Computed values

formula; space group; case; functional; remark; result; lab value
rhombohedral BiFeO3; R3c; neutral Bi-on-Fe antisite, 30-atom cell; PBEsol; doubtful: the moment doesn't fit the electron count, so bands are partly filled on this k-mesh; "net spin magnetization integrated over the cell 2.331 μB; maximum local spin moment 3.601 μB"; -
HfZr; -; film with its surfaces parallel to the (11-20) planes, ~8 Å thick, outermost Hf replaced by Mg; PBEsol; -; work function φ 3.32 eV; -
Ni3AgZn4(010) surface; Cmmm, No. 65; film thickness 6.0 Å; PBEsol; -; "average distance from each atom to its closest neighbor 2.447 Å; separation of the film's two opposite outermost atomic planes 5.196 Å; separation of the closest pair of atoms 2.412 Å"; -
RhIrO4(010) surface; Cmmm, No. 65; film thickness 6.4 Å; PBE; -; N(E) within ~0.2 eV of EF 0.635 states/eV per atom; -
RuAg2(111) surface; Fm-3m, No. 225; film thickness 7.2 Å; PBE; -; "DOS at EF 0.841 states/eV per atom; spin polarization near the Fermi level -71.96 %; maximum local spin moment 1.779 μB"; -
NbSnS3Se; Cm, No. 8; 2D sheet, 2L; r2SCAN+D3(BJ); -; cleaving energy 0.34 J m-2; -
graphite (C); P63/mmc; sheet, 2 layers; LDA; -; cleaving energy 0.14 J m-2; -
ZrPt3Si4; Pm, No. 6; Nb dopant on a Zr site, biaxially strained by -3% in the ordered crystal's own (001) plane, 1 out of 4; PET-MAD-S 1.6 (machine-learned potential); -; energy of substitution -0.03 eV; -
Sn2GeSi3N8; Pm, No. 6; Sb dopant on a Si site (site 3 of 3), site fraction 1/6; PBE; -; energy of substitution 4.86 eV; -
fergusonite YNbO4; C2/c; (010) surface, 16.4 Å film; r2SCAN+D3(BJ)-ATM; -; surface formation energy 1.45 J m-2; -
YCBr; C2/m, No. 12; neutral interstitial C, simulation box of 24 atoms; PBE+D3(BJ); -; maximum atomic displacement in the host lattice 0.724 Å; -
Sr2HfZrO6; I4/m, No. 87; -; LDA; doubtful: it includes the strain energy of another functional's geometry; mixing energy relative to SrZrO3 and SrHfO3 in the I4/mcm structure -0.075 meV atom⁻¹; -
MgMnGe; P4/nmm; -; PBE+D2; -; "N(E) within ~0.2 eV of EF 0.535 states/eV per atom; spin polarization near the Fermi level -21.07 %; maximum local spin moment 2.022 μB"; ordered moment = 2.9 μB (powder, for Mn, 2 K, neutron diffraction)
FeB-type HfSi; Pnma; (100) surface, 10.3 Å film; PBE; -; N(E) within ~0.2 eV of EF 0.511 states/eV per atom; -
CuAu-ordered Ga2SbAs; P-4m2; -; LDA; -; highest Gamma-point phonon wavenumber of the calculated cell 242.9 1/cm; -
Bi2Sb2SeS3Te2; Pm, No. 6; 2D sheet, 2L; PBE+D3(BJ); -; cleaving energy 0.38 J m-2; -
NbAs(100) surface; I41md, No. 109; film thickness 5.2 Å; PET-OMat-S (machine-learned potential); doubtful: the cell's symmetry or starting geometry may have kept it from a lower structure; surface formation energy 2.17 J m-2; -
CoV2Se4(010) surface; C2/m, No. 12; film thickness 6.7 Å; PBEsol; -; surface formation energy 0.82 J m-2; -
LiBiCl4; C2/m, No. 12; -; r2SCAN+D3(BJ); doubtful; harmonic average of the effective mass of holes over crystal directions 1.775 mₑ; -
IrCoGeSi; P21, No. 4; -; PBE; -; heat of formation -0.33 eV per atom; -
B2 TiRu; Pm-3m; (110) surface, 8.6 Å film; r2SCAN; -; work function φ 4.65 eV; -
rocksalt CdO; -; neutral vacancy on the O sublattice, simulation box of 32 atoms; LDA; doubtful: the average over energy may be far from the value at the Fermi level itself, and can even change the other way; N(E) within ~0.4 eV of EF 0.041 states/eV per atom; -
Ni3Al4; C2/m, No. 12; -; PBEsol; -; average volume per atom 14.0 Å³ per atom; -
HfZrN2; P-6m2, No. 187; -; PBE; doubtful: it includes the strain energy of another functional's geometry; heat of formation -1.83 eV per atom; -
InGaS2; P63mc, No. 186; -; SevenNet-0+D3(BJ) (machine-learned potential); -; average volume per atom 24.0 Å³ per atom; -
InLiO(110) surface; P4/mmm, No. 123; film thickness 8.6 Å; PBE; -; work function φ 3.93 eV; -
WSiC2; P63mc, No. 186; neutral Si-on-C antisite defect (4-fold site), vs. pure elements, 32 atoms/cell; PET-OMat-S (machine-learned potential); -; defect formation energy 1.14 eV; -
In2Al8P5Sb4As; Cm, No. 8; -; MACE-MPA-0 (machine-learned potential); -; average volume per atom 25.2 Å³ per atom; -
MnSe; R-3m, No. 166; neutral vacancy on the Mn sublattice, Mn-rich limit, 28-atom supercell; PBEsol; doubtful; defect formation energy 0.09 eV; -
HfSn2S5Se; Cm, No. 8; -; r2SCAN+D3(BJ); -; electron effective mass m* 0.70 mₑ; -
SiGe; R-3m, No. 166; -; PBEsol; -; "lattice parameter a 3.921 Å; unit-cell parameter c 19.18 Å; volumetric mass density 3.930 g cm⁻³; average distance from each atom to its closest neighbor 2.372 Å; minimum interatomic distance excluding H atoms 2.345 Å"; -
KMgBi(100) surface; P4/nmm, No. 129; film thickness 9.7 Å; PBE; doubtful: it includes the strain energy of another functional's geometry; surface formation energy 0.37 J m-2; -